{"formula": "tetragonal barium gold fluoride BaAuF", "sg": "P4/nmm, tetragonal", "xc": "hybrid DFT (HSE06)", "computed minimum direct band gap [eV]": 2.08, "D_calc [g/cm³]": 7.83, "energy relative to competing phases [meV per atom]": 124}
{"formula": "tetragonal calcium lead fluoride CaPb₂F₆", "sg": "I4/mmm, tetragonal", "xc": "hybrid DFT (HSE06)", "computed minimum direct band gap [eV]": 6.09}
{"formula": "Cs2CdGeI6", "sg": "Pm", "xc": "hybrid DFT (HSE06)", "computed minimum direct band gap [eV]": 2.05}
{"formula": "trigonal zinc titanium nitride", "sg": "P3m1, trigonal", "xc": "hybrid DFT (HSE06)", "computed minimum direct band gap [eV]": 2.54, "D_calc [g/cm³]": 5.56, "energy relative to competing phases [meV per atom]": 49}
{"formula": "orthorhombic barium copper scandium sulfide BaCuScS₃", "sg": "Cmcm, orthorhombic", "xc": "DFT (r2SCAN)", "computed minimum direct band gap [eV]": 1.23, "expt.": "band gap = 2.06 eV (powder, diffuse reflection spectroscopy)"}
{"formula": "SrBeGeO4", "sg": "Cc", "xc": "DFT (r2SCAN)", "computed minimum direct band gap [eV]": 5.00}
{"formula": "monoclinic bismuth technetium oxide Bi₂TcO₅", "sg": "C2/c, monoclinic", "xc": "DFT (r2SCAN)", "computed minimum direct band gap [eV]": 1.38}
{"formula": "rhombohedral ruthenium molybdenum chloride RuMoCl₆", "sg": "R3, rhombohedral", "xc": "r2SCAN+U", "computed minimum direct band gap [eV]": 0.66}
{"formula": "BCl3", "sg": "P63/m", "xc": "hybrid DFT (HSE06)", "computed minimum direct band gap [eV]": 6.29}
{"formula": "monoclinic zirconium triselenide", "sg": "P2₁/m, monoclinic", "xc": "hybrid DFT (HSE06)", "computed minimum direct band gap [eV]": 1.38}
{"formula": "tetragonal calcium selenite", "sg": "P4₁, tetragonal", "xc": "hybrid DFT (HSE06)", "computed minimum direct band gap [eV]": 5.45}
{"formula": "defect chalcopyrite CdAl₂Te₄", "xc": "hybrid DFT (HSE06)", "computed minimum direct band gap [eV]": 2.57}
{"formula": "orthorhombic cesium mercury scandium telluride CsHgScTe₃", "sg": "Cmcm, orthorhombic", "xc": "hybrid DFT (HSE06)", "computed minimum direct band gap [eV]": 1.51}
{"formula": "chalcopyrite lithium gallium telluride", "sg": "I4̄2d, tetragonal", "xc": "hybrid DFT (HSE06)", "computed minimum direct band gap [eV]": 2.64, "expt.": "band gap = 2.31 eV (chalcopyrite)"}
{"formula": "orthorhombic nickel iron selenide NiFeSe₂", "sg": "Pmma, orthorhombic", "xc": "r2SCAN+rVV10", "computed minimum direct band gap [eV]": 0.24}
{"formula": "wurtzite MnO", "sg": "P63mc", "xc": "hybrid DFT (HSE06)", "computed minimum direct band gap [eV]": 1.99}
{"formula": "trigonal barium lutetium tungsten oxide Ba₃Lu₂WO₉", "sg": "P3̄m1, trigonal", "xc": "r2SCANh", "computed minimum direct band gap [eV]": 3.59, "computed energy gap including spin-orbit interaction [eV]": 3.43, "D_calc [g/cm³]": 8.08, "energy relative to competing phases [meV per atom]": -27}
{"formula": "tetragonal barium silver bismuth telluride Ba₄AgBiTe₂", "sg": "I4/mmm, tetragonal", "xc": "hybrid DFT (HSE06)", "computed minimum direct band gap [eV]": 1.36}
{"formula": "rutile nickel difluoride", "sg": "P4₂/mnm, tetragonal", "xc": "hybrid DFT (HSE06)", "computed minimum direct band gap [eV]": 5.98, "expt.": "band gap = 9.0 eV"}
{"formula": "Au2P7", "sg": "C2/m", "xc": "hybrid DFT (HSE06)", "computed minimum direct band gap [eV]": 1.27}
{"formula": "hexagonal rubidium copper sulfide RbCuS", "sg": "P6₃/mmc, hexagonal", "xc": "hybrid DFT (HSE06)", "computed minimum direct band gap [eV]": 1.57}
{"formula": "rhombohedral potassium thallium selenide KTlSe₂", "sg": "R3̄m, rhombohedral", "xc": "hybrid DFT (HSE06)", "computed minimum direct band gap [eV]": 1.01}
{"formula": "orthorhombic strontium aluminum tantalum oxide SrAlTaO₅", "sg": "Cmme, orthorhombic", "xc": "hybrid DFT (HSE06)", "computed minimum direct band gap [eV]": 5.46, "D_calc [g/cm³]": 4.99, "energy relative to competing phases [meV per atom]": 135}
{"formula": "Rb2NaTiF6", "sg": "Immm", "xc": "r2SCAN+U", "computed minimum direct band gap [eV]": 1.97}
{"formula": "monoclinic CdZn(OH)₄", "sg": "P2₁, monoclinic", "xc": "hybrid DFT (HSE06)", "computed minimum direct band gap [eV]": 3.73}
{"formula": "tetragonal Fe₂O(PO₄)", "sg": "P4₁22, tetragonal", "xc": "r2SCAN+U", "computed minimum direct band gap [eV]": 0.36}
{"formula": "orthorhombic radium barium titanium sulfide Ra₂BaTiS₅", "sg": "Fmmm, orthorhombic", "xc": "hybrid DFT (HSE06)", "computed minimum direct band gap [eV]": 2.34}
{"formula": "triclinic thallium indium chloride Tl₃InCl₆", "sg": "P1̄, triclinic", "xc": "HSEsol", "computed minimum direct band gap [eV]": 4.17, "D_calc [g/cm³]": 5.39, "energy relative to competing phases [meV per atom]": 34}
{"formula": "tetragonal cesium thallium cadmium fluoride Cs₃Tl₂Cd₂F₁₃", "sg": "I4/mmm, tetragonal", "xc": "DFT (r2SCAN)", "computed minimum direct band gap [eV]": 2.86}
{"formula": "tetragonal potassium bismuth oxide KBiO₂", "sg": "I4/mcm, tetragonal", "xc": "hybrid DFT (HSE06)", "computed minimum direct band gap [eV]": 2.44}
{"formula": "triclinic CaGe₂O₅", "xc": "DFT (r2SCAN)", "computed minimum direct band gap [eV]": 3.50}
{"formula": "cubic cobalt scandium telluride CoScTe", "sg": "F4̄3m, cubic", "xc": "hybrid DFT (HSE06)", "computed minimum direct band gap [eV]": 1.74}